Calculated properties

monoclinic Pd$_3$Fe (No. 12) was studied in PET-OMat-S (machine-learned potential), where its bulk modulus B$_0$ equals 139 GPa. In the lab, Pd3Fe (atomically ordered cubic (Cu3Au type), Pm-3m) shows a bulk modulus of 188 GPa (single crystal, high-pressure single-crystal neutron diffraction).
monoclinic BiSbTe$_3$ (No. 9) was studied in SevenNet-l3i5 (machine-learned potential), where its formation enthalpy equals -0.1 eV atom⁻¹.
rhombohedral NbSeTe (No. 160) was studied in LDA, where its formation enthalpy equals -0.7 eV atom⁻¹.
Within rev-vdW-DF2, hexagonal MoVS$_4$ (No. 187) is found to have an a of 3.164 Å, a cell length c of 12.07 Å, a mass per unit volume of 4.367 g cm⁻³, an avg. NN distance r$_{NN}$ of 2.379 Å, a min. V–1NN distance of 2.352 Å and a first-shell V bond distance (max.) of 2.352 Å.
Within SevenNet-0 (machine-learned potential), tetragonal PbSrHfSnO$_6$ (No. 123) (remark: without LO-TO splitting) is found to have a top zone-centre optical mode of 761 cm⁻¹.
MnCoNi2 (Pmmm) was studied in PBE, where its a equals 2.511 Å, its b equals 3.554 Å, its cell length c equals 5.038 Å, its mass per unit volume equals 8.540 g cm⁻³, its avg. NN distance r$_{NN}$ equals 2.479 Å and its min. Co–1NN distance equals 2.498 Å.
tetragonal MnFeNi$_6$ (No. 123) (+1.5% equibiaxial strain in (001)) was studied in PBE, where its a equals 3.612 Å, its cell length c equals 6.988 Å, its mass per unit volume equals 8.430 g cm⁻³, its avg. NN distance r$_{NN}$ equals 2.502 Å, its min. Ni–1NN distance equals 2.491 Å and its first-shell Ni bond distance (max.) equals 2.554 Å.
orthorhombic HfSnO$_4$ (No. 65) (+1.6% equibiaxial strain in (100)) was studied in LDA, where its volume per atom equals 12 Å³/atom.
orthorhombic Mn$_5$FeSn$_2$ (No. 38) (at p = 15 GPa) was studied in r²SCAN, where its magnetization M equals 1.4 μB/atom.
Within AM05, cubic LaOs$_4$As$_{12}$ (No. 204) (remark: doubtful: it includes the strain energy of another functional's geometry) is found to have a formation enthalpy of -0.4 eV atom⁻¹.
tetragonal Sr$_2$SnNbO$_6$ (No. 123) (at p = 9 GPa) was studied in PET-OMat-S (machine-learned potential), where its volume per atom equals 13 Å³/atom.
CuGaO2 (Cmmm) (started as Cmmm (form 1)) was studied in r2SCAN+D3(BJ), where its highest spin magnetic moment among all atomic sites equals 0.071 Bohr magnetons.
trigonal ordered MoS$_{0.5}$Se$_{1.5}$ (No. 164) was studied in HSE06, where its theoretical minimum direct band gap equals 1.218 eV.
Within PBEsol, rhombohedral ordered Cd$_{0.25}$Zn$_{0.75}$S$_{0.5}$Se$_{0.5}$ (No. 160) is found to have a hole conductivity effective mass (directional harmonic mean) of 0.264 mₑ, a Hill shear modulus of 25.98 GPa, an isotropic Young's modulus in the Voigt–Reuss–Hill (VRH) scheme of 68.97 GPa, a single-crystal elastic constant C11 of 106.3 GPa and a single-crystal elastic constant C12 of 47.34 GPa.
cubic Hf$_3$Sn (No. 225) was studied in PET-OMat-S (machine-learned potential), where its lowest zone-centre optic mode frequency (negative when imaginary) equals 86.24 cm⁻¹.
CsCl-type TiPd was studied in r²SCAN (remark: doubtful: the cell is unstable against strain in DFT), where its single-crystal elastic constant C11 equals 160.0 GPa, its single-crystal elastic constant C12 equals 170.3 GPa and its single-crystal elastic constant C44 equals 44.40 GPa.
Within PBE, wurtzite MgTe (+2.4% equibiaxial strain in (11$\bar{2}$0)) (remark: without LO-TO splitting) is found to have a top zone-centre optical mode of 248 cm⁻¹.
cubic Pb$_2$NbZrO$_6$ (No. 225) was studied in r²SCAN, where its a equals 8.220 Å, its mass per unit volume equals 8.307 g cm⁻³ and its avg. NN distance r$_{NN}$ equals 2.199 Å.
Within PBE+D3(BJ), rhombohedral ordered InP$_{0.2}$As$_{0.4}$Sb$_{0.4}$ (No. 160) (at p = 0.5 GPa) is found to have a volume per atom of 30 Å³/atom.
monoclinic ordered Sn$_{0.5}$Si$_{0.5}$O$_2$ (No. 5) (uniaxial strain ∥ [001]: +3%) was studied in PBEsol, where its average electron effective mass equals 0.65 mₑ.
Within PBEsol, monoclinic GaScO$_3$ (No. 8) (in the unit cell of GaAlO$_3$) is found to have an avg. NN distance r$_{NN}$ of 1.867 Å and an average distance from the Sc site to the atoms in its nearest-neighbour shell of 2.024 Å.
monoclinic ordered WS$_{1.2}$Se$_{0.8}$ (No. 8) was studied in LDA (remark: doubtful), where its average electron effective mass equals 0.57 mₑ.
Within PET-MAD-S 1.6 (machine-learned potential), 3C-AlN is found to have a H$_V$ (empirical estimate) of 19.97 GPa, a longitudinal wave speed c$_L$ in a polycrystal of 10.62 km s⁻¹, a polycrystalline shear wave velocity of 6.369 km s⁻¹ and a Debye temperature Θ$_D$ from the average sound velocity of 960.0 K. In experiments on AlN (P63mc), the Vickers hardness is 12 GPa (ceramic, hot-pressed), the longitudinal speed of sound is 10400 m/s (single crystal, thickness extensional mode), the transverse speed of sound is 6.4 km/s (from the single-crystal elastic constants) and the Debye temperature is 1000 K (calorimetric, Debye fit to Cp over wide temperature range).
Within PBE, chalcostibite CuSbS$_2$ (remark: doubtful) is found to have an average electron effective mass of 0.61 mₑ.
Within PET-OMat-S+D3(BJ) (machine-learned potential), cubic ordered Mg$_{0.75}$Zn$_{0.25}$Te (No. 215) (+2% equibiaxial strain in (111), other strain components zero) is found to have an E(ε) − E(0) of 7.129 meV/atom and an average of the two in-plane principal stresses (tension taken as positive) of 1.697 GPa.
monoclinic ordered TiGe$_{0.5}$Si$_{1.5}$ (No. 5) (+0.75% shear, axes [100] and [010]) was studied in SevenNet-0 (machine-learned potential), where its E(ε) − E(0) equals 0.134 meV/atom and its stress in shear equals 0.388 GPa.
Within PET-OMat-S (machine-learned potential), Ti2CoCu (P4mm) is found to have a single-crystal elastic constant C44 of 82.56 GPa, a Poisson's ratio (Voigt–Reuss–Hill average) of 0.311, a longitudinal wave speed c$_L$ in a polycrystal of 5.737 km s⁻¹, a polycrystalline shear wave velocity of 3.005 km s⁻¹ and a Debye temperature Θ$_D$ from the average sound velocity of 417.4 K.
tetragonal ordered Ru$_2$Hf$_{0.5}$Ti$_{0.5}$Si$_2$ (No. 123) was studied in PET-OMat-S (machine-learned potential), where its bulk modulus B$_0$ equals 188 GPa.
Within r²SCAN, trigonal ordered Cd$_{0.5}$Mg$_{0.5}$Te (No. 156) is found to have a lowest zone-centre optic mode frequency (negative when imaginary) of 35.02 cm⁻¹.
Within MACE-MPA-0 (machine-learned potential), tetragonal BaSiO$_2$S (No. 123) is found to have a single-crystal elastic constant C11 of 124.5 GPa, a single-crystal elastic constant C12 of 154.2 GPa, a single-crystal elastic constant C13 of 56.08 GPa, a single-crystal elastic constant C33 of 192.5 GPa and a single-crystal elastic constant C44 of 66.89 GPa.
Within PBEsol, orthorhombic SnSi$_5$ (No. 44) (-3% equibiaxial strain in (001)) is found to have a theoretical band gap E$_g$ of 0.0 eV.
Hf2Zr2NbN5 (R3m) (-3% biaxial strain in the (0001) plane) was studied in PBE, where its average DOS within approximately ±0.2 eV of the Fermi level equals 0.317 states/eV per atom, its E(ε) − E(0) equals 30.20 meV/atom and its average of the two in-plane principal stresses (tension taken as positive) equals -13.79 GPa.